Calculated properties

compound & space group & case & functional & remark & result & measured \\
\hline
tetragonal ordered MgGe$_{0.5}$Si$_{0.5}$N$_2$ & No. 82 & - & evGW@r2SCAN & - & calculated band gap 5.28 eV & - \\
cubic Pt$_6$AuAs & No. 225 & - & PBEsol & without LO-TO splitting & highest Γ-point phonon frequency 193 cm^-1 & - \\
monoclinic AgK$_2$Rb$_2$F$_5$ & No. 12 & - & optB88-vdW & - & calculated band gap 2.86 eV & - \\
cubic CsK$_2$Sb & - & - & HLE16 & - & calculated band gap 1.76 eV & band gap 1.0 eV (cubic, p-type photocathode) \\
orthorhombic BaCu$_2$GeSe$_4$ & No. 23 & biaxially strained by -1.5% in the (001) plane & LDA & - & cell volume per atom 23.5 Å³/atom & - \\
monoclinic Mn$_3$FeAu$_2$C$_2$ & No. 6 & - & r2SCAN+rVV10 & doubtful: it includes the strain energy of another functional's geometry & energy relative to the composition-weighted average of Mn$_2$AuC and Fe$_2$AuC in their R-3m forms -2.788 meV per atom & - \\
cubic NaCaCdP & No. 216 & - & PBEsol & - & bulk modulus B 40 GPa & - \\
Sc4TiO4 & I4/m & - & HSE06 & doubtful: it includes the strain energy of another functional's geometry & E$_f$ -2.57 eV per atom & - \\
tetragonal NaCd$_2$GaSe$_4$ & No. 121 & - & PBEsol & doubtful & ε$_s$ 10.0 & - \\
tetragonal Li$_2$CuAsS$_4$ & No. 121 & - & r2SCAN & - & E$_f$ -0.73 eV per atom & - \\
orthorhombic KTe & No. 55 & biaxially strained by -1.6% in the (001) plane & r2SCAN & - & cell volume per atom 35.2 Å³/atom & unstrained KTe (P63/mmc): volume 42.70 Å³/atom (diffraction) \\
tetragonal MoNi$_2$Zn & No. 123 & - & HSE06 & - & bulk modulus B 201 GPa & - \\
orthorhombic Fe$_5$Ir & No. 65 & - & r2SCAN & - & cell volume per atom 12.4 Å³/atom & - \\
monoclinic Ga$_2$Se$_2$S & No. 8 & - & LDA & - & E$_f$ -0.62 eV per atom & - \\
cubic SrSiO$_3$ & No. 221 & at 5 gigapascals & r2SCAN & without LO-TO splitting & highest Γ-point phonon frequency 661 cm^-1 & - \\
anti-CdI2-type Ta$_2$C & - & - & vdW-DF-C09 & without LO-TO splitting & highest Γ-point phonon frequency 667 cm^-1 & - \\